{"compound": "TiMoGe", "space_group": "Pnma", "system": "at 2.5 GPa", "method": "GGA-PBEsol", "cell volume per atom [A^3/atom]": 15.3}
{"compound": "WTaSSe3", "space_group": "P-3m1, No. 164", "system": "at 6 GPa", "method": "r²SCAN+D3(BJ)-ATM+SOC", "cell volume per atom [A^3/atom]": 18.9}
{"compound": "NdIrP", "space_group": "I41md", "method": "GGA-PBEsol", "cell volume per atom [A^3/atom]": 19.0}
{"compound": "Bi3Cd4Cs", "space_group": "P4/mmm, No. 123", "system": "-1.2% uniaxial strain along [110]", "method": "GGA-PBEsol", "cell volume per atom [A^3/atom]": 32.5}
{"compound": "B27-titanium monoboride", "system": "+3% uniaxial strain along [100]", "method": "BEEF-vdW", "cell volume per atom [A^3/atom]": 10.8, "lab value": "unstrained TiB (Pnma): volume 10.67 Å³/atom (diffraction)"}
{"compound": "zinc-blende cadmium selenide", "space_group": "F-43m, No. 216", "method": "GGA-PBEsol", "cell volume per atom [A^3/atom]": 28.2, "lab value": "CdSe (P63mc): volume 28.05 Å³/atom (diffraction)"}
{"compound": "Ta2HgO6", "space_group": "P42/mnm, No. 136", "method": "MACE-MPA-0 (machine-learned potential)", "cell volume per atom [A^3/atom]": 13.2}
{"compound": "CaSrSc4O8", "space_group": "P-31m", "method": "GGA-PBEsol", "cell volume per atom [A^3/atom]": 16.1}
{"compound": "La4Ir3Zn", "space_group": "Pmm2", "method": "GGA-PBEsol", "cell volume per atom [A^3/atom]": 23.8}
{"compound": "Ir3RuO8", "space_group": "Immm, No. 71", "system": "-1% biaxial strain in the (100) plane", "method": "GGA-PBEsol", "cell volume per atom [A^3/atom]": 10.4}
{"compound": "Sn3Pb3S4Se2", "space_group": "P3m1, No. 156", "system": "-2% uniaxial strain along [11-20]", "method": "r²SCAN", "remark": "doubtful: the cells may differ in a second way, such as a distortion that only some of them made, so their differences needn't come from the stated change", "cell volume per atom [A^3/atom]": 26.7}
{"compound": "CBrN", "space_group": "P4/nmm, No. 129", "method": "rVV10", "cell volume per atom [A^3/atom]": 22.1}
{"compound": "Mn2V6Ti", "space_group": "C2/m, No. 12", "method": "r²SCAN", "cell volume per atom [A^3/atom]": 12.8}
{"compound": "MnP-type iridium monosilicide", "method": "GGA-PBEsol", "cell volume per atom [A^3/atom]": 14.0, "lab value": "volume 13.99 Å³/atom (diffraction)"}
{"compound": "H3Te2", "space_group": "P1, No. 1", "method": "rev-vdW-DF2", "cell volume per atom [A^3/atom]": 20.4}
{"compound": "BiY2O2", "space_group": "I4/mmm, No. 139", "system": "+3.6% uniaxial strain along [100]", "method": "DFT-LDA", "cell volume per atom [A^3/atom]": 19.2}
{"compound": "Pb2SnTiO6", "space_group": "Fm-3m", "system": "+2.25% biaxial strain in the (001) plane", "method": "GGA-PBEsol", "cell volume per atom [A^3/atom]": 13.2}
{"compound": "SnAs", "space_group": "C2/m", "method": "rev-vdW-DF2", "cell volume per atom [A^3/atom]": 27.9}
{"compound": "CdZn2S3", "space_group": "Cmc21, No. 36", "method": "GGA-PBEsol", "cell volume per atom [A^3/atom]": 20.9}
{"compound": "CoCr", "space_group": "Pnma, No. 62", "system": "at 5 GPa", "method": "r²SCAN", "cell volume per atom [A^3/atom]": 10.4}
{"compound": "C15 HfNi2", "space_group": "Fd-3m", "method": "GGA-PBEsol", "cell volume per atom [A^3/atom]": 13.3, "lab value": "volume 13.72 Å³/atom (diffraction)"}
{"compound": "In5C3As", "space_group": "P63mc", "method": "SOGGA11", "cell volume per atom [A^3/atom]": 19.5}
{"compound": "ZnLi2GeS2Se2", "space_group": "Fmm2, No. 42", "method": "SevenNet-l3i5 (machine-learned potential)", "cell volume per atom [A^3/atom]": 22.0}
{"compound": "C26H8I2F14N2O4", "space_group": "P-1", "method": "HSE06+D3(BJ)", "cell volume per atom [A^3/atom]": 12.2}
{"compound": "Ir6TiHf2Sc3", "space_group": "Cmmm, No. 65", "method": "BEEF-vdW", "cell volume per atom [A^3/atom]": 17.0}
{"compound": "HfV2SnS8", "space_group": "P2/m", "system": "spins alternating (001) planes", "method": "HSE06+D3(BJ)", "cell volume per atom [A^3/atom]": 19.2}
{"compound": "CClN", "space_group": "Pmmn, No. 59", "system": "at 3 GPa", "method": "PET-OMat-S+D3(BJ) (machine-learned potential)", "cell volume per atom [A^3/atom]": 16.4, "lab value": "CClN (Pmmn) at ambient pressure: volume 21.63 Å³/atom (diffraction)"}
{"compound": "ordered Mo0.5W0.5C", "space_group": "P-6m2, No. 187", "method": "HSE", "cell volume per atom [A^3/atom]": 10.2}
{"compound": "ordered Nb2In0.5Ga0.5C", "space_group": "P-6m2, No. 187", "system": "-1.6% biaxial strain in the (0001) plane", "method": "GGA-PBEsol", "cell volume per atom [A^3/atom]": 14.5}
{"compound": "1T-palladium diselenide", "space_group": "P-3m1, No. 164", "system": "started as octahedral (1T)", "method": "r²SCAN+D3(BJ)", "cell volume per atom [A^3/atom]": 19.7, "lab value": "PdSe2 (Pbca): volume 21.20 Å³/atom (diffraction)"}
{"compound": "pseudobrookite-type TiSc2O5", "system": "+1.6% biaxial strain in the (001) plane", "method": "r²SCAN", "cell volume per atom [A^3/atom]": 12.9}
{"compound": "Ga2CaSr2P4", "space_group": "P1, No. 1", "system": "+1% uniaxial strain along [100]", "method": "GGA-PBEsol", "cell volume per atom [A^3/atom]": 23.5}